Simulation summary

Formula	Space group	System	Theory	Remark	Result	observed
palladium zinc boride Pd$_6$Zn$_2$B	Fm$\bar{3}$m	(111) surface, 13.7 Å thick layer	r²SCAN	doubtful	work function φ 4.72 eV	-
lanthanum ruthenium iridium phosphide LaRuIrP$_2$	P4/nmm	-	PBEsol	-	lowest ω$_{opt}$(Γ) (< 0 if imaginary) 88.77 cm⁻¹	-
Ru2Pd2SbAs	P-4m2	-	PET-OMAD-S (machine-learned potential)	-	θ$_D$ from elastic constants 310.7 K	-
Nb-Cr compound Nb$_3$Cr	Fm$\bar{3}$m	substitutional Mn impurity at the Cr site, on 1 of 8 sublattice sites	r²SCAN	-	density of states N(E) averaged over approximately E$_F$ ± 0.4 eV 1.201 states/eV per atom	-
Co$_2$GePSr	I4mm	neutral Co interstitial, 25-atom cell, chemical potentials of the pure elements	HSE06	doubtful: it includes the strain energy of another functional's geometry	energy of formation 1.82 eV	-
C$_3$Cu$_2$S$_3$	P$\bar{1}$	substitutional Pt impurity at the S site (site 2 of 3), on 1 of 12 sublattice sites	LDA	doubtful: it includes the strain energy of another functional's geometry	energy of substitution 1.80 eV	-
yttrium chromium platinum silicide Y$_2$CrPt$_3$Si$_4$	P$\bar{4}$m2	neutral vacant Pt site (5-fold site), calculated in a cell of 30 atoms	r²SCAN+rVV10	-	density of states N(E) averaged over approximately E$_F$ ± 0.4 eV 0.347 states/eV per atom; spin polarization near E$_F$ -2.07 %; net spin magnetisation per cell 8.206 μ_B; largest on-site spin moment 2.860 μ_B	-
Sc-Rh-Cu compound Sc$_3$RhCu$_2$	-	(10$\bar{1}$0) slab, thickness ≈ 8 Å, indexed as {211} in the underlying cubic cell	HSE06	-	density of states N(E) averaged over approximately E$_F$ ± 0.2 eV 0.640 states/eV per atom	-
luzonite (AsCu$_3$S$_4$)	-	substitutional In impurity at the As site, on 1 of 4 sublattice sites	GAM	-	density of states N(E) averaged over approximately E$_F$ ± 0.4 eV 0.414 states/eV per atom	-
Pb$_5$STe$_4$	C2/m	(010) surface, 9.0 Å thick layer	r²SCAN+rVV10	-	calculated lowest direct bandgap 1.152 eV	-
tantalum niobium oxide Ta$_2$NbO$_6$	P4$_2$/mnm	(001) surface, 13.0 Å thick layer	HSE06	-	work function φ 3.41 eV	-
SeTe$_7$Zn$_8$	Pmm2	-	HSE06	-	median energy of optical transitions 5.435 eV	-
GaBiO4	Cmmm	-	PBEsol+D3(BJ)	doubtful: it includes the strain energy of another functional's geometry	heat of formation -1.34 eV atom⁻¹	-
WPt3Ni	-	(010) film, about 14 Å thick (on the ordered crystal's own axes)	r²SCAN	-	work function φ 5.27 eV	-
barium bismuth niobium oxide Ba$_2$BiNbO$_6$	I4/m	neutral vacant Nb site, calculated in a cell of 40 atoms	r²SCAN+D3(BJ)	-	calculated widest band gap in the vicinity of the Fermi level 0.895 eV	Ba2BiNbO6 (double perovskite, R-3): band gap 2.8 eV (film, 300 K, UV-vis-NIR absorption)
magnesium cadmium chloride MgCd$_2$Cl$_6$	C2/m	-	rVV10	-	bulk modulus K 25 GPa	-
U-Fe-Sn compound U$_2$Fe$_2$Sn	P4/mbm	(100) surface, 10.8 Å thick layer	SOGGA	doubtful: it includes the strain energy of another functional's geometry	specific surface energy 2.06 J m⁻²	-
hexagonal perovskite BaNiO3	-	(11-20)-oriented surface, 5.6 Å thick layer	r²SCAN	-	CBM depth below vacuum 3.24 eV	-
Ge$_3$Si$_2$Sn	Pm	neutral vacant Sn site (site 1 of 2), calculated in a cell of 24 atoms	PBEsol	-	average displacement of first-nearest-neighbor atoms away from the defect site -0.333 angstrom; maximum host-atom displacement Δr$_{max}$ 0.634 angstrom	-
Pt-Sn compound PtSn$_4$	P4/nbm	(001) surface, 11.2 Å thick layer	r²SCAN	-	specific surface energy 0.40 J m⁻²	-
Mg-La-Zn-In compound MgLaZnIn$_2$	I$\bar{4}$m2	-	PBEsol	-	bulk modulus K 59 GPa	-
BrCl$_5$Cs$_2$Ge	I4mm	substitutional Te impurity at the Br site, on 1 of 4 sublattice sites	PBEsol	-	calculated gap between the highest occupied and lowest unoccupied levels 0.000 eV	-
indium gallium aluminum phosphide In$_3$GaAl$_3$P$_7$	R3m	substitutional Hg impurity at the In site (site 1 of 3), on 1 of 9 sublattice sites	MACE-MPA-0 (machine-learned potential)	-	energy of substitution 0.88 eV	-
Ca-Zn compound CaZn	Pm$\bar{3}$m	(110) surface, 15.3 Å thick layer	r²SCAN+rVV10	-	density of states N(E) averaged over approximately E$_F$ ± 0.2 eV 0.740 states/eV per atom	-